Simulation summary

Calculations on Sn₂GaMn₆Si₃ in Cmmm (16 GPa) with DFT-PBEsol yield a net magnetic moment μ of 0.43 Bohr magnetons per atom.
Calculations on Ag2Al in I4/mmm with DFT-HSE06 (remark: without LO-TO splitting) yield an ω_max(Γ) of 206 cm^-1.
With DFT-PBEsol, we obtain for AlZr₄Mg₃ in P4/mmm a ΔHf of 0.00 eV per atom.
With evGW0@r2SCAN, we obtain for Ga₂HgS₂Se₂ in C2 (3 GPa) a calculated lowest direct bandgap of 2.558 eV.
Calculations on PdZnSrGe₂ in I-4m2 (keeping the SrMgPdGe₂ lattice) with r2SCAN+SOC yield a density of states N(E) averaged over approximately EF ± 0.2 eV of 0.361 states/eV per atom.
With DFT-r2SCAN, we obtain for ordered In₀.₅Al₀.₅P₀.₂₅Sb₀.₇₅ in P3m1 a ΔHf of -0.25 eV per atom.
Calculations on RhCoLa₂Si₆ in Amm2 with DFT-r2SCAN yield a mean interatomic distance between rhodium and its 5 nearest neighbouring atoms of 2.401 Å.
With DFT-r2SCAN, we obtain for Ag3WO3F3 in R3 a harmonic average of the effective mass of holes over crystal directions of 3.011 m_0, a VRH shear modulus G of 9.31 GPa, a Hill-averaged Young's modulus of 26.52 GPa, a stiffness matrix element C11 of 103.8 GPa and a stiffness matrix element C12 of 81.15 GPa.
With DFT-r2SCAN, we obtain for Ta₂Y₃La₂O₁₂ in C2/m a maximum zone-centre phonon frequency ω_max of the modelled cell of 751.7 cm^-1 and a formation energy referenced to the C2/m phases of La₅Ta₂O₁₂ and Y₅Ta₂O₁₂ of 25.34 meV/atom.
With rVV10, we obtain for VCu₂Te₃S in Cm a ΔHf of -0.24 eV per atom.
With r2SCAN+D3(BJ), we obtain for 2H-WS2 in P63/mmc a calculated electronic band gap of 1.12 eV. In the lab, it shows a band gap of 1.3 eV (single crystal, p-type).
Calculations on AuAgNb₁₀ in C2/m with DFT (LDA) yield a density of states N(E) averaged over approximately EF ± 0.4 eV of 0.967 states/eV per atom.
Calculations on Rb2NaRhBr6 in P-3m1 with DFT-r2SCAN yield a cell volume per atom of 33.3 Å³/atom.
With DFT-PBEsol, we obtain for B₆NP₅ in P3m1 a cell volume per atom of 10.6 Å³/atom.
Calculations on Zr₂P₂O in C2/m ((100) in-plane biaxial strain of -3%) with DFT-PBEsol (remark: without LO-TO splitting) yield an ω_max(Γ) of 598 cm^-1.
With PET-OMat-S (machine-learned potential), we obtain for In₂CuLiTe₃Se in Cm a VRH shear modulus G of 15.69 GPa, a Hill-averaged Young's modulus of 40.81 GPa, a maximum zone-centre phonon frequency ω_max of the modelled cell of 334.1 cm^-1, a formation energy referenced to the I-42m phases of LiCuIn₂Te₄ and LiCuIn₂Se₄ of 5.568 meV/atom, a VRH Poisson's ratio of 0.301 and a polycrystalline longitudinal elastic wave velocity vl of 3.270 km s⁻¹.
With DFT-PBEsol, we obtain for Ga₂Cr₅Zr in P-4m2 a stiffness matrix element C33 of 339.1 GPa, a stiffness matrix element C44 of 74.78 GPa, a VRH Poisson's ratio of 0.281, a polycrystalline longitudinal elastic wave velocity vl of 6.249 km s⁻¹, a S-wave velocity of the polycrystalline material of 3.450 km s⁻¹ and a Debye temperature from elastic constants of 486.1 K.
Calculations on Ni2TaPO7 in Cm with DFT-r2SCAN (remark: not the ground state; doubtful) yield an effective mass of electrons of 2.27 m_0.
With r2SCAN+D3(BJ)-ATM+SOC, we obtain for WZrSi in P-62m a cell volume per atom of 16.6 Å³/atom.
Calculations on CdPbSe₂ in R3m with RPA@r2SCAN yield a ΔHf of -0.58 eV per atom.
Calculations on Co₃Si in P6₃/mmc ((10-10) in-plane biaxial strain of +1%) with DFT-PBEsol yield a cell volume per atom of 10.2 Å³/atom.
With HSEsol, we obtain for α-SnS in Pnma (1 GPa) a calculated electronic band gap of 1.15 eV. When SnS (orthorhombic (GeS-type, Pnma)) at ambient pressure is measured, the band gap is 1.09 eV (single crystal, 300 K, optical absorption).
Calculations on MoNb₂TaP₄ in Pmm2 with AM05 yield a density of states N(E) averaged over approximately EF ± 0.2 eV of 0.335 states/eV per atom.
Calculations on ordered Sc₀.₅In₀.₅N in R-3m (under biaxial strain of +2.4% in the (0001) plane, other dimensions fixed) with DFT-r2SCAN yield a strain energy of 20.11 meV/atom and an average in-plane stress (σxx + σyy)/2 (tensile > 0) of 10.94 GPa.